Crystal; Space group; System; Functional; Remark; Result; lab value
TiCdTeO6; No. 163; -; DFT (r2SCAN); -; "directional harmonic mean hole mass ⟨1/mh*⟩⁻¹ 1.686 m0; ΔE relative to the P312 configuration -0.640 meV per atom"; -
Sr5N2Se2; No. 12; (001) biaxial strain, ε = -3%; DFT (r2SCAN); -; "directional harmonic mean hole mass ⟨1/mh*⟩⁻¹ 1.827 m0; energy difference ΔE with respect to the unstrained lattice 15.89 meV per atom; mean in-plane stress σ∥ (positive = tensile) -3.179 GPa"; -
RhRbSe2; No. 166; -; DFT (LDA); -; directional harmonic mean hole mass ⟨1/mh*⟩⁻¹ 1.015 m0; -
chalcopyrite AgGaS2; I-42d; +1.6% biaxial strain in the (100) plane, other dimensions held; DFT-PBEsol; -; "directional harmonic mean hole mass ⟨1/mh*⟩⁻¹ 0.345 m0; energy difference ΔE with respect to the unstrained lattice 4.560 meV per atom; mean in-plane stress σ∥ (positive = tensile) 2.265 GPa"; -
C3H3BrN2O3; P21/m; -1% biaxial strain in the (001) plane; HISS; doubtful; directional harmonic mean hole mass ⟨1/mh*⟩⁻¹ 2.544 m0; -
orthorhombic germanium monosulfide; -; [100]–[010] shear strain: +5.4%; rev-vdW-DF2; doubtful; directional harmonic mean hole mass ⟨1/mh*⟩⁻¹ 0.450 m0; unstrained GeS (orthorhombic layered, Pnma): hole mass 2.44 m_e (along c, 77 K, ARPES)
Zn2Na2AsP; No. 115; -; PBEsol+D3; doubtful: the gap is so narrow that the bands may be inverted; directional harmonic mean hole mass ⟨1/mh*⟩⁻¹ 0.058 m0; -
IrSbP; No. 14; (001) biaxial strain, ε = +0.8%; TASK; doubtful; directional harmonic mean hole mass ⟨1/mh*⟩⁻¹ 0.308 m0; -
C20H8F2Mn2O8S2; No. 2; -; LDA+U; doubtful; directional harmonic mean hole mass ⟨1/mh*⟩⁻¹ 3.845 m0; -
CS2; Pnma; -; MGGAC; -; directional harmonic mean hole mass ⟨1/mh*⟩⁻¹ 2.330 m0; -
potassium hexafluorostannate; No. 225; lattice parameters set to Tl2SnF6 values; DFT (r2SCAN); doubtful; directional harmonic mean hole mass ⟨1/mh*⟩⁻¹ 4.973 m0; -
thortveitite-type In2Ge2O7; C2/m; +1.5% shear strain between [001] and [010]; DFT (r2SCAN); -; "directional harmonic mean hole mass ⟨1/mh*⟩⁻¹ 1.358 m0; energy difference ΔE with respect to the unstrained lattice 0.612 meV per atom; σ_shear 1.006 GPa"; -
YScCu2O2Se2; P4mm; -; SCAN+rVV10; -; directional harmonic mean hole mass ⟨1/mh*⟩⁻¹ 0.624 m0; -
C10H18Br2N4S2Sn; No. 2; +2.4% uniaxial strain parallel to [010]; r²SCAN+D3(BJ); doubtful: the cells may differ in a second way, such as a distortion that only some of them made, so their differences needn't come from the stated change; "directional harmonic mean hole mass ⟨1/mh*⟩⁻¹ 3.964 m0; energy difference ΔE with respect to the unstrained lattice -0.582 meV per atom"; -
C16F8I2; P21/c; -; r²SCAN+D3(BJ); doubtful; directional harmonic mean hole mass ⟨1/mh*⟩⁻¹ 5.589 m0; -
K4Pt2Te3Se; Cm; -0.8% biaxial strain in the (100) plane; TASK; -; directional harmonic mean hole mass ⟨1/mh*⟩⁻¹ 1.585 m0; -
Mg3Zn3Se5Te; P3m1; -; DFT (r2SCAN); -; directional harmonic mean hole mass ⟨1/mh*⟩⁻¹ 0.356 m0; -
Ag3Rb2KO6; No. 12; -; DFT-PBEsol; doubtful; directional harmonic mean hole mass ⟨1/mh*⟩⁻¹ 1.586 m0; -
C4Se6; P21/c; at 1 GPa; SG4; doubtful; directional harmonic mean hole mass ⟨1/mh*⟩⁻¹ 1.809 m0; -
Ba2Bi2O5; P21/c; at 1.5 GPa; DFT (r2SCAN); -; directional harmonic mean hole mass ⟨1/mh*⟩⁻¹ 1.429 m0; -
SbF4; No. 1; -; r²SCAN+D3(BJ); -; directional harmonic mean hole mass ⟨1/mh*⟩⁻¹ 1.631 m0; -
Cs2AuH5; I4mm; -3% biaxial strain in the (001) plane; DFT-PBEsol; -; "directional harmonic mean hole mass ⟨1/mh*⟩⁻¹ 1.153 m0; energy difference ΔE with respect to the unstrained lattice 2.490 meV per atom; mean in-plane stress σ∥ (positive = tensile) -0.537 GPa"; -
ScInAl2N4; C2/m; -; SCAN+rVV10; doubtful; directional harmonic mean hole mass ⟨1/mh*⟩⁻¹ 0.567 m0; -
nickel tantalate; No. 65; -; DFT (r2SCAN); "not the ground state; doubtful"; directional harmonic mean hole mass ⟨1/mh*⟩⁻¹ 2.782 m0; -